Ir4PtAl5 (P4/mmm) | r²SCAN | states at the Fermi level: 0.17 per eV per atom
LiBC2O4F2·2H2O (P21/c) | r2SCAN+rVV10 | field gradient Vzz (Li): -0.114 ×10²¹ V/m² | field gradient's asymmetry (Li): 0.10 | quadrupole coupling size (Li): 0.111 MHz | highest NQR line (Li): 0.055 MHz | field gradient Vzz (B): 0.47 ×10²¹ V/m² | field gradient's asymmetry (B): 0.04
Er(OH)3 (P63/m) | r²SCAN | mean Bader basin volume (Er): 11.9 Å³ | mean Bader basin volume (O): 12.7 Å³ | mean Bader basin volume (H): 2.7 Å³
Rb2Ag2PaTe4 (C2/m) | r2SCAN+rVV10 | calculated least direct gap: 0.80 eV | calculated band gap with spin-orbit coupling: 0.62 eV
Ta5MnFe4 (P4/mmm) | r²SCAN | sizes of spin moments (with spin-orbit coupling, Fe): 1.60 μB | net spin moment (with spin-orbit coupling): 3.98 μB per formula unit
Pd8GeBi2 (C2/m) | r²SCAN | mean Bader basin volume (Pd): 16.8 Å³ | mean Bader basin volume (Ge): 12.7 Å³ | mean Bader basin volume (Bi): 20.0 Å³
CrRh2O6 (P-31m) | HSE06 | calculated band gap: 0.0 eV
Hf4Ti2C3S3 (C2/c) | r²SCAN | mean Bader charge (Hf): 1.89 e | mean Bader charge (Ti): 1.61 e | mean Bader charge (C): -2.21 e | mean Bader charge (S): -1.39 e
Sc4SnSiN (Cmcm) | r²SCAN | mean Bader basin volume (Sc): 11.7 Å³ | mean Bader basin volume (Sn): 38.8 Å³ | mean Bader basin volume (Si): 35.6 Å³ | mean Bader basin volume (N): 13.7 Å³
fresnoite-type K2V3O8 | r2SCAN+U | mean electron effective mass: 11.00 electron masses
Ba4MgGe2N6 (Fddd) | r²SCAN | shear modulus: 27.9 GPa | Young's modulus: 74.3 GPa | Poisson ratio: 0.33 | density: 5.54 g/cm³ | hydrostatic bulk modulus: 73.6 GPa | universal anisotropy index: 2.1
low-cristobalite AlPO4 (C2221) | r2SCAN shifted to the HSE06 gap | refractive index at long wavelengths: 1.46 | electronic permittivity: 2.13 | refractive index at 589 nm: 1.47 | birefringence at long wavelengths: 0.006 | birefringence at 589 nm: 0.006 | Abbe number: 90 [expt.: AlPO4 (P3221): electronic permittivity = 2.32 (in the basal plane, optical value quoted from Weber's handbook); AlPO4 (berlinite, P3121): refractive index = 1.524 (at 589 nm)]